Calculated properties

| Compound | Space group | System | Functional | Result | experiment |
|---|---|---|---|---|---|
| CsRbClI | P4mm | - | r²SCAN | electron effective mass 0.39 electron masses | - |
| MnCo3 | P4/mmm | +2% biaxial strain in the (001) plane, other dimensions held | PBE | density of states within about 0.2 eV of the Fermi level 1.009 states/eV per atom; mean Fermi velocity 2.148 10⁵ m/s; spin polarisation near the Fermi level -64.44 %; largest spin moment on one atom 3.219 μB; energy relative to the unstrained cell 11.05 meV/atom; mean in-plane stress, positive in tension 7.278 GPa | unstrained Co0.75Mn0.25 (alloy, Fm-3m): ordered moment = 0.6 μB (for Co, average moment) |
| PbGeO2Te | I4mm | - | PBEsol | volume 18.0 Å³ per atom | - |
| Ge3Si | P63mc | - | RPBE | volume 23.6 Å³ per atom | - |
| As2Sb2S3Te3 | - | 2D form | SCAN | electron affinity 4.59 eV | - |
| Fe6Co6PtNi | P4mm | at 8 GPa | r²SCAN | magnetic moment 2.12 μB per atom | - |
| Cd5S3Se2 | Cm | (001) plane strained biaxially by -1.5% | PBE | volume 27.1 Å³ per atom | - |
| AgAl3 | Pm-3m | - | EAM (force field) | bulk modulus 96 GPa | - |
| In3Ga3P2As4 | Pm | - | MACE-MPA-0 (machine-learned potential) | shear modulus (Hill average) 27.53 GPa; Young's modulus (Hill average) 71.65 GPa | - |
| α-Si3N4 | P31c | +1% biaxial strain in the (0001) plane | PBEsol | electron effective mass 0.71 electron masses | Si3N4 (amorphous): electron mass = 0.5 m_e (film, approximate value) |
| Sn2Si5 | Imma | constrained to the Ge2Si5 lattice | PBE | density of states within about 0.4 eV of the Fermi level 0.133 states/eV per atom | - |
| SiGe | P63/mmc | - | GFN1-xTB (tight binding) | elastic constant C44 33.08 GPa; Poisson's ratio (Hill average) 0.319; longitudinal speed of sound in a polycrystal 5.962 km/s; transverse speed of sound in a polycrystal 3.072 km/s; elastic Debye temperature 386.4 K | - |